Calculated properties

We ran DFT (r2SCAN) on orthorhombic K<sub>2</sub>PtS<sub>2</sub> (Cmc2<sub>1</sub>) and found that its volume is 24.9 Å³ per atom. When K2PtS2 (Immm) is measured, the volume is 23.82 Å³/atom (diffraction).

When tetragonal Hf<sub>2</sub>Co (I4/mcm) is calculated with LAK, the volume is 18.6 Å³ per atom.

When orthorhombic TiSiO<sub>4</sub> (Cmmm) is calculated with DFT (PBEsol) (remark: doubtful), the mean electronic relative permittivity is 5.714, the mean lattice thermal conductivity at 300 K is 23.89 W/(m K), the mean lattice thermal conductivity at 300 K with a single isotope of each element is 24.08 W/(m K) and the long-wavelength refractive index (mean over directions) is 2.390.

When MgPd5As (P4/mmm) is calculated with MACE-MPA-0 (machine-learned potential), the formation energy is -0.51 eV per atom.

We ran DFT (r2SCAN) on orthorhombic NbAu<sub>5</sub> (Cmmm) (-2.4% uniaxial strain along [001]) (remark: without LO-TO splitting) and found that its highest zone-center phonon frequency is 167 cm⁻¹.

When tetragonal ZnInAlS<sub>4</sub> (I-4) is calculated with MS1, the volume is 23.2 Å³ per atom.

We ran DFT (PBEsol) on tetragonal SrCuPdGa<sub>2</sub> (I-4m2) and found that its resistivity times mean free path, ρλ (along c) is 16.25 10⁻¹⁶ Ω m².

We ran DFT (r2SCAN) on rhombohedral Na<sub>3</sub>MoO<sub>3</sub>F<sub>3</sub> (R3) (-4.5% biaxial strain in the (0001) plane) and found that its lowest optical phonon at the zone centre (negative if imaginary) is 139.0 cm⁻¹, its mean electronic relative permittivity is 2.492, its long-wavelength refractive index (mean over directions) is 1.579 and its birefringence (extraordinary less ordinary index) is -0.094.

We ran PET-OMat-S+D3(BJ) (machine-learned potential) on Ga3SeS2 (P-1) and found that its bulk modulus is 33 GPa.

When ZnIn2Se4 (P-42m) (+1% biaxial strain in the (001) plane) is calculated with hybrid DFT (HSE06), the lowest optical phonon at the zone centre (negative if imaginary) is 58.01 cm⁻¹.

We ran DFT (PBEsol) on cubic CrTaF<sub>6</sub> (Fm-3m) (remark: doubtful: two programs disagree under PBEsol) and found that its density of states within about 0.2 eV of the Fermi level is 1.131 states/eV per atom and its spin polarisation near the Fermi level is -16.46 %.

When tetragonal BaNbRhAs<sub>2</sub> (I-4m2) is calculated with MACE-MPA-0 (machine-learned potential), the bulk modulus is 80 GPa.

We ran OFR2 on BaAuSi3 (I4mm) and found that its formation energy is -0.41 eV per atom.

We ran PBEsol+DMFT on rhombohedral Pd<sub>4</sub>Cu<sub>3</sub> (R3) and found that its largest lasting moment of a d shell in the paramagnet is 0.039 μB, its largest instantaneous moment of a d shell is 0.618 μB and its mass enhancement of the quasiparticles is 1.049.

When monoclinic RbBaBO<sub>3</sub> (C2/m) is calculated with hybrid DFT (HSE06), the mean electron effective mass is 0.56 electron masses.

We ran r2SCAN+rVV10 on trigonal CsPbInCl<sub>6</sub> (P312) (-2.4% uniaxial strain along [11-20]) and found that its energy relative to the unstrained cell is 0.211 meV/atom and its uniaxial stress, positive in tension is -0.087 GPa.

When orthorhombic Ta<sub>3</sub>Pb (Cmcm) is calculated with hybrid DFT (HSE06), the formation energy is 0.16 eV per atom.

When CaYCuGa (F-43m) is calculated with PET-OMat-S (machine-learned potential) (remark: without LO-TO splitting), the highest zone-center phonon frequency is 200 cm⁻¹.

When monoclinic SrCa<sub>5</sub>S<sub>6</sub> (C2/m) is calculated with DFT (PBEsol), the theoretical band gap is 2.18 eV.

We ran HSE06+BSE on orthorhombic CN (Pnnm) (-4.5% biaxial strain in the (010) plane, other dimensions held) and found that its refractive index at 589 nm with excitons is 2.271. Experiment gives CN (Pbca) a refractive index of 1.462 (film, at 670 nm, 100 K, two-laser interferometry).

When trigonal KLiBe<sub>2</sub>P<sub>2</sub> (P-3m1) is calculated with mBEEF, the theoretical band gap is 1.87 eV.

When Mg3Au2Ag3 (P-62m) is calculated with DFT (r2SCAN), the density of states within about 0.2 eV of the Fermi level is 0.284 states/eV per atom.

When Sc4Te3 (R-3m) is calculated with r2SCAN+rVV10, the volume is 25.7 Å³ per atom.

When YScInN3 (Imm2) is calculated with vdW-DF-cx (remark: doubtful), the hole mass (harmonic mean over directions) is 0.610 m_e.

We ran LAK on hexagonal ZrAgSn (P6<sub>3</sub>mc) and found that its volume is 21.9 Å³ per atom.

We ran hybrid DFT (HSE06) on K2TeBr4 (I4/mmm) (remark: doubtful: it includes the strain energy of another functional's geometry) and found that its formation energy is -1.26 eV per atom.

We ran hybrid DFT (HSE06) on trigonal Al<sub>6</sub>P<sub>5</sub>As (P3m1) and found that its theoretical smallest direct gap is 3.033 eV.

When cubic TaC (+0.8% biaxial strain in the (110) plane) is calculated with DFT (r2SCAN) (remark: doubtful), the resistivity at 300 K is 21.6 μΩ cm. When unstrained TaC (Fm-3m) is measured, the resistivity is 25 μΩ cm (295 K, handbook value).

We ran rVV10 on trigonal HfSeTe (P3m1) (remark: without LO-TO splitting) and found that its highest zone-center phonon frequency is 192 cm⁻¹.

We ran MS0 on orthorhombic Na<sub>2</sub>TaNbO<sub>6</sub> (Imm2) and found that its mean electron effective mass is 0.48 electron masses.

We ran DFT (PBEsol) on tetragonal Ta<sub>4</sub>AlGa (I422) and found that its density of states within about 0.2 eV of the Fermi level is 0.543 states/eV per atom, its shear modulus (Hill average) is 120.1 GPa, its Young's modulus (Hill average) is 299.5 GPa, its elastic constant C11 is 316.0 GPa, its elastic constant C12 is 155.2 GPa and its elastic constant C13 is 118.9 GPa.

We ran DFT (PBEsol) on monoclinic GaIn<sub>4</sub>As<sub>5</sub> (Cm) and found that its formation energy is -0.21 eV per atom.